First-principles data

| formula | symmetry | system | experiment | method | remark | result |
|---|---|---|---|---|---|---|
| Ba2RuInO6 | Fm-3m | - | - | HSE06 | not the ground state; without LO-TO splitting | ω$_{max}$(Γ) 785 cm-1 |
| SnGe$_{5}$ | #44 | - | - | HSE06 | doubtful | theoretical E$_{g}$ 0.20 eV |
| HfVB4 | Pmma | 2 + 2 superlattice | - | HSE06 | - | theoretical E$_{g}$ 0.00 eV |
| Cd$_{2}$ZnTe$_{3}$ | #156 | (0001) biaxial strain, ε = +0.5% | - | Stillinger-Weber (force field) | - | volume 32.1 Å³ per atom |
| ordered K0.25Rb0.75TlS | No. 156 | - | - | BEEF-vdW | - | volume 36.8 Å³ per atom |
| Mg$_{2}$NbPd$_{3}$ | #123 | - | - | HSE06 | - | bulk modulus K 128 GPa |
| KGaSi | #187 | - | - | r²SCAN | - | c lattice constant 5.444 Å; ρ$_{calc}$ 2.803 g cm⁻³; ⟨d$_{NN}$⟩ 2.805 Å |
| KAu$_{2}$PSe$_{4}$ | #23 | under 6 GPa | - | PBEsol | without LO-TO splitting | ω$_{max}$(Γ) 416 cm-1 |
| SnGeSi | #164 | - | - | SCAN+rVV10 | - | E$_{f}$ 0.11 eV atom⁻¹ |
| defect chalcopyrite CdIn$_{2}$Te$_{4}$ | - | under 2 GPa | CdIn2Te4 (I-4) at ambient pressure: thermal conductivity = 1.2 W/(m K) (300 K) | r²SCAN | - | min. optical phonon freq. at Γ (imag. as negative) 45.77 cm-1; average lattice thermal conductivity at room temperature 2.732 W m-1 K-1; lattice thermal conductivity perpendicular to the c axis at room temperature 2.681 W m-1 K-1; c-axis component of the lattice thermal conductivity tensor at room temperature 2.835 W m-1 K-1; mean κ$_{lat}$ of the monoisotopic crystal at room temperature 2.767 W m-1 K-1 |
| anatase-type ZrO$_{2}$ | #141 | (110) biaxial strain, ε = -1.2% | unstrained ZrO2 (phase not stated): thermal conductivity = 2 W/(m K) (typical value), thermal conductivity = 2 W/(m K) (273 to 1473 K), thermal conductivity = 2.09 W/(m K) (ceramic, 293 K, 3-10% porosity) | PET-OMat-S (machine-learned potential) | - | average lattice thermal conductivity at room temperature 13.40 W m-1 K-1; lattice thermal conductivity perpendicular to the c axis at room temperature 16.07 W m-1 K-1; c-axis component of the lattice thermal conductivity tensor at room temperature 8.063 W m-1 K-1; mean κ$_{lat}$ of the monoisotopic crystal at room temperature 13.53 W m-1 K-1 |
| ZrSn2S3Se3 | P3m1 | - | - | r2SCAN+rVV10 | - | theoretical minimum direct energy gap 1.529 eV |
| InGa$_{4}$PAs$_{4}$ | #8 | - | - | PBEsol0 | - | theoretical E$_{g}$ 1.95 eV |
| Sc$_{2}$GeS | #166 | - | - | PET-OMAD-S (machine-learned potential) | - | volume 18.7 Å³ per atom |
| Ba$_{3}$TiZr$_{2}$O$_{9}$ | #164 | - | - | MACE-MPA-0 (machine-learned potential) | - | volume 14.6 Å³ per atom |
| ordered Sn$_{0.5}$Ge$_{0.25}$Si$_{0.25}$ | #25 | - | - | AM05 | - | bulk modulus K 54 GPa |